Simulation summary

With revPBE, we obtain for Sr2HfPbO6 (space group I4/m) (remark: doubtful: it includes the strain energy of another functional's geometry) a ΔH_f of -2.3 eV atom⁻¹.
With LAK, we obtain for WGe2SiO8 (space group No. 143) (remark: doubtful: it includes the strain energy of another functional's geometry) a ΔH_f of -2.0 eV atom⁻¹.
With DFT-PBE, we obtain for AlTaTiC (space group No. 187) (remark: doubtful: it includes the strain energy of another functional's geometry) a ΔH_f of -0.7 eV atom⁻¹.
Calculations on ordered Sn0.1Ge0.8Si0.1 (space group No. 8) with DFT-PBE (remark: doubtful: it includes the strain energy of another functional's geometry) yield a ΔH_f of 0.0 eV atom⁻¹.
With DFT-r2SCAN, we obtain for ScY2AlO6 (space group P-6m2) a ΔH_f of -3.7 eV atom⁻¹.
With MS2, we obtain for ordered Si0.5Ge0.5 (space group No. 44) (remark: doubtful: it includes the strain energy of another functional's geometry) a ΔH_f of 0.0 eV atom⁻¹.
With DFT-PBE, we obtain for ordered Na0.25Rb0.75H (space group No. 42) a ΔH_f of -0.1 eV atom⁻¹.
With rSCAN, we obtain for Ga2AlPAs2 (space group Imm2) (remark: doubtful: it includes the strain energy of another functional's geometry) a ΔH_f of -0.5 eV atom⁻¹.
With DFT-PBEsol, we obtain for ordered LiCl0.5Br0.5 (space group No. 156) a ΔH_f of -1.8 eV atom⁻¹.
With DFT-PBEsol, we obtain for Ti2ZrSr3O9 (space group No. 123) a ΔH_f of -3.3 eV atom⁻¹.
With DFT-PBEsol, we obtain for NbMoSi2 (space group No. 166) a ΔH_f of 0.0 eV atom⁻¹.
Calculations on VWTa3C5 (space group No. 44) with WC (remark: doubtful: it includes the strain energy of another functional's geometry) yield a ΔH_f of -0.4 eV atom⁻¹.
With DFT-PBEsol, we obtain for In3NP2 (space group No. 156) a ΔH_f of 0.0 eV atom⁻¹.
Calculations on Mg2Co3Ni3C2 (space group P-4m2) with PET-OMat-S (machine-learned potential) yield a ΔH_f of -0.1 eV atom⁻¹.
In experiments on CdAl2O4 (Fd-3m), the formation enthalpy is -1917 kJ/mol, or -2.838 eV/atom (298 K, Kubaschewski's thermochemical tables). Calculations on spinel cadmium aluminate (space group No. 227) with DFT-r2SCAN (remark: doubtful: it includes the strain energy of another functional's geometry) yield a ΔH_f of -2.7 eV atom⁻¹.
With DFT (LDA), we obtain for ordered WS1.5Se0.5 (space group No. 156) a ΔH_f of -0.9 eV atom⁻¹.
Calculations on HfZr2Ti3N6 (space group P3m1) with MS2 (remark: doubtful: it includes the strain energy of another functional's geometry) yield a ΔH_f of -1.8 eV atom⁻¹.
Calculations on InPdLaO4 (space group No. 107) with DFT-PBE yield a ΔH_f of -1.7 eV atom⁻¹.
Calculations on NiGeSTe (space group No. 160) with PET-OMat-S (machine-learned potential) yield a ΔH_f of -0.1 eV atom⁻¹.
With PBE+rVV10L, we obtain for VCr3N4 (space group Pmmm) (remark: not the ground state; doubtful: it includes the strain energy of another functional's geometry) a ΔH_f of -0.6 eV atom⁻¹.
As measured, Fe4N (Pm-3m) has a formation enthalpy of -10.67 kJ/mol (298 K). Calculations on γ′-Fe4N (space group Pm-3m) (spins ferromagnetic) with DFT-PBE yield a ΔH_f of -0.1 eV atom⁻¹.
Calculations on In4P2AsSb (space group R3m) with SevenNet-l3i5 (machine-learned potential) yield a ΔH_f of -0.2 eV atom⁻¹.
With DFT-PBE, we obtain for DyFe2Co2B (space group Cmm2) a ΔH_f of -0.3 eV atom⁻¹.
Calculations on ordered Ru2Si0.25Ge0.75 (space group No. 187) with optB88-vdW (remark: doubtful: it includes the strain energy of another functional's geometry) yield a ΔH_f of 0.1 eV atom⁻¹.